DFT results

## ordered PtS0.5SeTe0.5 (space group P3m1), neutral platinum vacancy (next to 6 Se), 24-atom cell
optB88-vdW results
electronic density of states near the Fermi level (within about 0.4 eV): 0.366 states/eV per atom

## BiSbTe3, neutral tellurium vacancy (next to 2 Bi and 1 Sb) in a sheet, 20-atom cell
DFT (PBE) results
remark: doubtful
E_vac − E_VBM: 4.64 eV

## ordered SrSe0.5S0.5 (space group P4/mmm), (110) facet, 12.4 Å film
DFT (PBE) results
conduction band minimum below the vacuum level: 2.15 eV

## ZnGeCS (space group I212121), selenium replacing sulfur, 1 in 8
DFT (PBEsol) results
computed largest gap near E_F: 0.411 eV
computed energy gap between occupied and unoccupied states: 0.411 eV

## ordered GaP0.5As0.5 (space group Cm)
DFT (PBE) results
lattice parameter a: 13.18 Å
cell parameter along the b axis: 3.977 Å
c: 6.889 Å
conventional-cell β: 100.0 °

## fluorite-type cobalt disilicide (space group Fm-3m), germanium replacing silicon, 25% Ge
DFT-LDA results
electronic density of states near the Fermi level (within about 0.4 eV): 0.385 states/eV per atom

## Si3Ge2Sn (space group Imm2), (100) facet, 8.0 Å film, hydrogen-capped
DFT (PBEsol) results
surface formation energy with respect to the bulk and H2 molecules: 0.246 J m⁻²

## WMoSe4 (space group P-6m2), under +0.75% of biaxial strain in the (0001) plane
DFT-LDA results
computed largest gap near E_F: 0.717 eV
computed energy gap between occupied and unoccupied states: 0.717 eV
observed: Mo0.5W0.5Se2 (monolayer, P63/mmc): optical gap = 1.63 eV (monolayer, 12 K, photoluminescence)

## In5GaSe5S (space group Cm)
PET-OMat-S+D3(BJ) (machine-learned potential) results
ΔH_f: -0.51 eV per atom

## Si2GeC (space group P-4m2)
MS2 results
electronic density of states near the Fermi level (within about 0.4 eV): 0.127 states/eV per atom

## α-germanium, neutral lattice vacancy, 32-atom cell
DFT (PBEsol) results
remark: doubtful: the moment doesn't fit the electron count, so bands are partly filled on this k-mesh
cell spin magnetic moment: 0.618 Bohr magnetons
maximum local spin moment: 0.027 Bohr magnetons

## ScBiSb2Se3Te3 (space group Pm)
HSE06 hybrid DFT results
computed direct gap E_g,dir: 1.137 eV

## elpasolite-type Cs2AgInF6, (110) facet, 9.6 Å film
PBE+D3 results
computed direct gap E_g,dir: 2.330 eV

## delafossite copper indium oxide (space group R-3m), (11-20) facet, 10.1 Å film
HSE06 hybrid DFT results
conduction band minimum below the vacuum level: 4.05 eV

## ordered Mg0.2Zn0.8O (space group I4/mmm)
r2SCAN meta-GGA results
volume: 9.6 A^3/atom

## stishovite (silica) (space group P42/mnm), neutral oxygen vacancy, 24-atom cell
DFT-LDA results
computed largest gap near E_F: 3.565 eV
computed energy gap between occupied and unoccupied states: 3.565 eV
observed: undoped SiO2 (P42/mnm): optical gap = 8.75 eV (single crystal, 290 K, optical absorption threshold)